First-principles data

Crystal	Symmetry	Case	experimental value	Theory	Remark	Result
Al₇Cu₆Co	No. 10	-	-	DFT (r2SCAN)	-	average distance from the Co site to its 8 nearest neighbors 2.470 Å
Zn₄Sn₄Te₃Se₅	No. 35	Cmm2-ordered, unlike-pair fraction 25%	-	MACE-MPA-0 (machine-learned potential)	doubtful: it includes the strain energy of another functional's geometry	total energy with respect to the Cmm2 configuration with 58% unlike-atom pairs 2.150 meV atom⁻¹
Pb₃Si₃N₈	No. 174	+0.8% (0001) biaxial strain	-	DFT (r2SCAN)	-	average volume per atom 14.0 Å3/atom
AlBiO₃	No. 54	-	-	hybrid DFT (HSE06)	-	computed bandgap 3.55 eV
B1 cadmium monoxide	-	-	volume 12.94 Å³/atom (diffraction)	rev-vdW-DF2	-	average volume per atom 13.3 Å3/atom
Zn₅Ag	No. 216	-	-	DFT (PBEsol)	-	wavenumber of the lowest-lying optical phonon at the Brillouin zone centre (negative if imaginary) -31.21 1/cm
NiPdScMg	No. 216	-	-	DFT (PBEsol)	-	stiffness matrix element C44 53.89 GPa; Poisson's ratio (Voigt–Reuss–Hill average) 0.358; speed of sound (longitudinal, polycrystalline) 5.029 km/s; S-wave velocity of the polycrystalline material 2.367 km/s; θ_D from the mean sound velocity 317.7 K
Ni3N	P6322	-	-	HISS	-	computed bandgap 0.00 eV